* orthorhombic Co2C (space group Pnnm, #58): WC (remark: without LO-TO splitting) highest phonon wavenumber at q = 0 (without LO–TO splitting) 708 cm-1
* Nb5Zn (space group P-62m), on the lattice of Zr5Zn: PET-OMAD-S (machine-learned potential) (remark: without LO-TO splitting) highest phonon wavenumber at q = 0 (without LO–TO splitting) 127 cm-1
* cubic ScPdPtSn (space group F-43m, #216): MS-PBEl average DOS within approximately ±0.2 eV of the Fermi level 0.441 states/eV per atom, avg. Fermi velocity v_F 6.011 10⁵ m/s
* Fr2LuAgI5Br (space group I4mm): r²SCAN average ε_∞ 3.909, mean long-wavelength refractive index 1.977, Δn (n_e − n_o) -0.046
* infinite-layer CaCuO2, uniaxially strained by +1.5% along [110], zero transverse strain: r²SCAN (remark: without LO-TO splitting) highest phonon wavenumber at q = 0 (without LO–TO splitting) 576 cm-1 [experimental value: CaCuO2 (infinite-layer, P4/mmm): highest zone-centre phonon = 573 cm⁻¹ (film, 300 K, infrared reflectivity)]
* tetragonal Cs2ZrBr5I (space group I4mm, #107): WC calculated E_g (direct) 2.397 eV
* WGa2 (space group Cmcm): r²SCAN frequency of the lowest Γ-point optical mode (negative values denote imaginary frequencies) 103.0 cm-1
* Heusler NbCo2Al (space group Fm-3m): SevenNet-0 (machine-learned potential) frequency of the lowest Γ-point optical mode (negative values denote imaginary frequencies) 40.98 cm-1
* Sr2ZnPbTe4 (space group P2/m): r²SCAN hole conductivity effective mass (directional harmonic mean) 0.788 m_0
* TiGe3C4 (space group R3m), on the lattice of TiSi3C4: revTPSS calculated band-gap energy 0.90 eV
* hexagonal PtZn3 (space group P-6m2, #187): MACE-MPA-0 (machine-learned potential) frequency of the lowest Γ-point optical mode (negative values denote imaginary frequencies) 60.22 cm-1
* monoclinic SrPb2Br5Cl (space group Cm, #8): PBEsol frequency of the lowest Γ-point optical mode (negative values denote imaginary frequencies) 16.17 cm-1, average ε_∞ 4.296, mean long-wavelength refractive index 2.073
* rhombohedral LaSF (space group R-3m, #166): PBEsol ΔE relative to P4/nmm 119.7 meV/atom
* cubic CoAsS (space group P213, #198), same cell size and shape as RhAsS: PBEsol calculated E_g (direct) 0.979 eV
* hexagonal Ru2Ir (space group P-6m2, #187): PET-OMat-S (machine-learned potential) frequency of the lowest Γ-point optical mode (negative values denote imaginary frequencies) 75.31 cm-1
* rhombohedral Er2SbSe (space group R-3m, #166): PET-OMat-S (machine-learned potential) E_form -1.39 eV/atom